Task: estimate the MACE-MPA-0 (machine-learned potential) result for ordered YTa0.5Nb0.5O4 [#5] ((010) biaxial strain, ε = +2.25%).
Answer: energy relative to the unstrained structure 11.83 meV per atom and average in-plane stress (σ_xx + σ_yy)/2 (tensile > 0) 6.364 GPa

Task: estimate the r2SCAN meta-GGA result for CsK2MnF5 [#127].
Answer: largest local magnetic moment (spin contribution) 4.520 Bohr magnetons

Q: What does DFT (PBEsol) give for alpha-GeTe [#160] ((11-20) biaxial strain, ε = +0.8%)?
A: The atomic volume is 26.6 A^3/atom.
Measurements on unstrained GeTe (Fm-3m) find a volume of 27.27 Å³/atom (diffraction).

Task: estimate the DFT-LDA result for dhcp Al (+0.75% shear deformation between [1-100] and [11-20]).
Answer: theoretical E_g 0.00 eV
When unstrained Al (phase not stated) is measured, the band gap is 0 eV (a metal, no gap).

Q: What does DFT (PBE) give for LaBrCl2 [#6] (under uniaxial strain of -3% in the [100] direction)?
A: The theoretical E_g is 4.13 eV.

Task: estimate the DFT-LDA result for CdSO4 [Cmcm].
Answer: theoretical E_g 2.78 eV

Task: estimate the TPSS result for Ga2SeTe2 [#166].
Answer: electronic density of states near the Fermi level (within about 0.2 eV) 0.396 states/eV per atom

Task: estimate the r2SCAN meta-GGA result for ordered Ta0.25Nb0.75S2 [#10] ((001) biaxial strain, ε = +1.5%).
Answer: theoretical E_g 0.00 eV

Q: What does DFT (PBEsol) give for ordered InP0.75As0.25 [#160] ((0001) biaxial strain, ε = +2%)?
A: The ε_⊥ (normal to the (0001) plane) is -1.177 %.

Task: estimate the rev-vdW-DF2 result for PbSnI4 [#166] ((0001) biaxial strain, ε = +1%).
Answer: atomic volume 42.1 A^3/atom

Task: estimate the DFT (PBEsol) result for zincblende GaBi (under uniaxial strain of -0.5% in the [110] direction).
Answer: density 7.326 g/cc, mean nearest-neighbor separation 2.736 angstrom, smallest first-neighbour distance of bismuth 2.736 angstrom, longest center-to-vertex distance in the Bi coordination polyhedron 2.739 angstrom and mean ε_trans 0.146 %

Q: What does DFT (PBE) give for ordered GaP0.5Sb0.5 [#160] (using the In2PSb cell parameters)?
A: The min. optical phonon freq. at Γ (imag. as negative) is 63.30 cm⁻¹.

Task: estimate the PET-OMAD-S (machine-learned potential) result for Ag2LaPS4 [C2/m].
Answer: bulk modulus 68 GPa

Task: estimate the PET-OMat-S (machine-learned potential) result for W [#229] ((001) biaxial strain, ε = -3%).
Answer: energy relative to the unstrained structure 50.56 meV per atom and average in-plane stress (σ_xx + σ_yy)/2 (tensile > 0) -16.91 GPa

Q: What does r2SCAN meta-GGA give for ordered Ba0.5Ca0.5SnO3 [#123]?
A: The E_form is -2.43 eV/atom.

Task: estimate the PBE0 result for ordered Mg0.5Zn0.5O [#160] (biaxially strained by +2.4% in the (0001) plane, cell otherwise fixed).
Answer: theoretical E_g 3.93 eV
Experimentally, Mg0.5Zn0.5O (alloy) has a band gap of 4.5 eV (film).

Q: What does DFT-LDA give for MgBi2SnO6 [#146]?
A: The electron band mass is 0.85 m₀.

Task: estimate the DFT (PBEsol) result for ordered In0.5Al0.5As0.5P0.5 [#25].
Answer: electron band mass 0.10 m₀

Task: estimate the PET-OMat-S (machine-learned potential) result for CoNi2 [#164] (+4.5% shear deformation between [1-100] and [0001]).
Answer: energy relative to the unstrained structure 5.301 meV per atom and shear stress 3.406 GPa

Task: estimate the SCAN result for ordered MgSn0.5Si0.5Sb2 [#82].
Answer: theoretical E_g 0.84 eV

Q: What does DFT (PBE) give for HfMoO5 [#6] (under uniaxial strain of -1.5% in the [100] direction)?
A: The directionally averaged hole effective mass (harmonic mean) is 2.095 m₀, the energy relative to the unstrained structure is 1.365 meV per atom and the stress along the uniaxial loading direction (positive for tension) is -1.953 GPa.

Task: estimate the DFT (PBEsol) result for CoVAsO6 [#9].
Answer: E_form -1.53 eV/atom

Q: What does DFT (PBE) give for fluorite-type NiSi2 (under uniaxial strain of -3% in the [001] direction)?
A: The min. optical phonon freq. at Γ (imag. as negative) is 297.8 cm⁻¹.

Q: What does DFT (PBE) give for InGa3PSb3 [R3m] (remark: doubtful)?
A: The electronic density of states near the Fermi level (within about 0.2 eV) is 0.026 states/eV per atom.